Computed values

1. ordered Sr0.25Ca0.75Si2 [C222, #21]: PBE (remark: doubtful) density of states within about 0.4 eV of the Fermi level 0.276 states/eV per atom
2. tungsten(IV) sulfide [P6_3/mmc, #194], two-dimensional crystal, 2 layers: HSE03 ionization energy 5.60 eV; vs experimental value: WS2 (R3m): ionisation energy = 5.74 eV (film, 1 layer)
3. GaS [R-3m]: PBE+D3(BJ) electron effective mass 0.19 electron masses
4. ordered Zr0.5Ti0.5Si2 [F222, #22], neutral silicon monovacancy (next to 9 Si, 2 Ti and 3 Zr), 36-atom cell: PBE density of states within about 0.4 eV of the Fermi level 0.441 states/eV per atom
5. TaSbNbAsO10 [Amm2, #38]: PBE density 4.630 g/cm³, mean distance to the nearest neighbour 1.828 Å, lattice constant a 6.972 Å, lattice constant b 6.994 Å, lattice constant c 9.273 Å, mean distance from Ta to its 5 nearest neighbours 1.923 Å
6. Hf3TaC4 [P4/mmm, #123]: r2SCAN density of states within about 0.4 eV of the Fermi level 0.189 states/eV per atom
7. (10-11)-oriented hcp zinc metal surface [P6_3/mmc, #194], 8.3 Å film: PBE+D4 work function 4.18 eV; vs experimental value: Zn (P63/mmc): work function = 4.26 eV
8. wilkmanite (trinickel tetraselenide), (001) surface, 15.8 Å film: r2SCAN density of states within about 0.2 eV of the Fermi level 0.635 states/eV per atom
9. (10-10)-oriented wurtzite gallium mononitride surface [P6_3mc, #186], 8.3 Å film: PBEsol ionization energy 5.73 eV; vs experimental value: GaN (P63mc): ionisation energy = 7.5 eV (p-type; sum of electron affinity and band gap)
10. Hg2STe [R3m], (11-20) surface, 8.8 Å film: PET-MAD-S 1.6 (machine-learned potential) surface energy 0.13 J/m²
11. HfCoNiSi2 [I-4m2, #119], gold-on-cobalt substitution, 20% Au: PBEsol density of states within about 0.4 eV of the Fermi level 0.605 states/eV per atom, spin polarisation near the Fermi level -3.55 %, largest spin moment on one atom 0.344 μB
12. TeSe5 [P1, #1], neutral selenium monovacancy (site 1 of 5), 30-atom cell, Se-rich: PBE+D3(BJ) (remark: doubtful: it includes the strain energy of another functional's geometry) formation energy 0.98 eV